Calculated properties

Within r2SCAN, LiSnN (P6₃mc, hexagonal) is found to have a V/N of 15.6 Å³/atom.
KTiF₅ (P4/m, tetragonal) was studied in r2SCAN, where its formation energy equals -3.56 eV/atom.
10H-PbI2 (P3m1) was studied in r2SCAN+rVV10, where its V/N equals 42.5 Å³/atom. When PbI2 (R-3m) is measured, the volume is 41.84 Å³/atom (diffraction).
LiW₂N₄H₃ (R3m, rhombohedral) was studied in DD-r2SCANH with spin-orbit coupling, where its calculated VBM–CBM gap equals 1.46 eV.
AcSn₄ (Cmmm, orthorhombic) was studied in r2SCAN, where its net magnetic moment μ equals 0.00 μB per atom.
Ba₂MgAl₃ (R3̄m, rhombohedral) was studied in r2SCAN, where its width of the spectral range with hyperbolic behavior equals 0.00 eV, its C* value in CIELAB colour space equals 4, its L* equals 81, its a* value equals -2, its b* color value (+ yellow, − blue) equals 3 and its minimum ħω_p over polarizations equals 3.87 eV.
Within r2SCAN+rVV10, NaPO₃ (P2₁, monoclinic) is found to have a lowest zone-center optical phonon frequency of 86 cm⁻¹ and a maximum zone-center phonon frequency with LO-TO splitting of 1362 cm⁻¹.
Within r2SCAN, KCrSbO6 (P21/m) is found to have a V/N of 16.9 Å³/atom.
Within r2SCAN, BaNbO₃F (Cmc2₁, orthorhombic) is found to have a V/N of 15.2 Å³/atom.
Cs₂KInCl₆ (C2/m, monoclinic) was studied in HSE06, where its calculated VBM–CBM gap equals 5.10 eV.
Within r2SCAN+rVV10, RaAc₃Bi₄ (Pm3̄m, cubic) is found to have a formation energy of -1.11 eV/atom.
As₂P₂S₄ (C2/c, monoclinic) was studied in r2SCAN with independent particles and HSE06's gap, at 589 nm, where its birefringence Δn at 589 nm for a photon energy below the direct gap equals 0.046 and its real part of the refractive index at 589 nm (provided the direct gap exceeds the photon energy) equals 2.55.
ScNb₃WSe₈ (P6₃/mmc, hexagonal) was studied in r2SCAN, where its high-frequency dielectric constant ε∞ equals 14.56, its lowest optical phonon frequency equals 39 cm⁻¹, its maximum zone-center phonon frequency with LO-TO splitting equals 333 cm⁻¹, its largest principal refractive index equals 4.13 and its ⟨Z*⟩(W) equals -1.35 e.
Within r2SCAN, Ru₂VGa (Cmcm, orthorhombic) is found to have a calculated density of 10.04 g cm⁻³, an energy of cohesion of 5.55 eV/atom and a DOS at EF of 0.135 per eV per atom.
MgNiGa (Imma, orthorhombic) was studied in r2SCAN, where its net magnetic moment μ equals 0.00 μB per atom.
BaCu₂P₄ (Fddd, orthorhombic) was studied in r2SCAN+rVV10, where its principal EFG component Vzz at Cu equals 1.56 10²¹ V/m², its Cu quadrupolar asymmetry parameter ηQ equals 0.52, its zero-field ⁶³Cu NQR line frequency equals 4.32 MHz and its ⁶³Cu quadrupole coupling constant equals 8.29 MHz.
Ca2YAs2 (R-3m) was studied in r2SCAN, where its electron-phonon resistivity at 300 K equals 52.3 μΩ·cm.
Within r2SCAN, Au2O3 (Fdd2) is found to have a hydrostatic piezoelectric charge coefficient of 1.4 pC/N, a minimum principal piezoelectric strain coefficient for a field along the polar axis of -1.7 pC/N, a maximum shear piezoelectric coefficient of 8.1 pC/N and a maximum thickness-shear electromechanical coupling coefficient k² of 2.3 %.
Within r2SCAN, BaCd₄As₃ (R3̄m, rhombohedral) is found to have a formation energy of -0.49 eV/atom.
Cu₃FeS₈ (R3̄, rhombohedral) was studied in r2SCAN, where its solar-weighted absorptance of a planar surface equals 63 %, its plasmonic quality factor −ε1/ε2 at 633 nm equals 0.00, its spectral reflectance at 633 nm equals 30 %, its T_vis (daylight, 10 nm thick film) equals 55 %, its polarised reflectance contrast ΔR at 633 nm equals 9 points and its intermediate-to-maximum principal plasma frequency ratio equals 1.
HgTl₃Bi (I4mm, tetragonal) was studied in PBEsol, where its PBEsol orientation-averaged coefficient of linear thermal expansion α at 300 K in the full quasiharmonic approximation equals 54.9 ppm/°C, its degree of compensation of positive thermal expansion by NTE modes at T = 300 K, calculated with PBEsol equals 0.0 % and its isentropic temperature-pressure coefficient (PBEsol, 300 K) equals 20.5 K/GPa.
Within r2SCAN, LuY2BeB5 (Amm2) is found to have a calculated VBM–CBM gap of 0.00 eV.
CaCdIn6 (Fm-3m) was studied in r2SCAN, for the best-conducting or the mean polarisation, where its energy of the first plasmon for the polarisation of highest conductivity or averaged over polarisations equals 11.08 eV.
Within r2SCAN, from the optical spectrum, Zr₂Ag (I4/mmm, tetragonal) is found to have a free-carrier plasma frequency ωp of 3.86 eV.
Ta3NbC4 (R-3m) was studied in r2SCAN, where its V/N equals 11.2 Å³/atom.
Within HSE06, CsSbO₂ (C2/c, monoclinic) is found to have a static relative permittivity of 9.5.
Rb₃SbTe₄ (I4̄3m, cubic) was studied in HSE06, where its calculated VBM–CBM gap equals 1.26 eV.
Pd3As (I-4) was studied in r2SCAN, where its net magnetic moment μ equals 0.00 μB per atom.
Within rev-vdW-DF2, HgO₂ (C2/m, monoclinic) is found to have a calculated density of 8.16 g cm⁻³ and a decomposition energy (negative if stable) of 258 meV per atom.
Within r2SCAN+rVV10, NbO2Br (P4/nmm) is found to have a formation energy of -2.21 eV/atom.
Within HSE06, Sr₂SnSe₄ (Ama2, orthorhombic) is found to have a calculated Eg (direct) of 2.46 eV.
LiBaIn₃ (I4̄m2, tetragonal) was studied in r2SCAN, from the optical spectrum, where its free-carrier plasma frequency ωp equals 4.11 eV.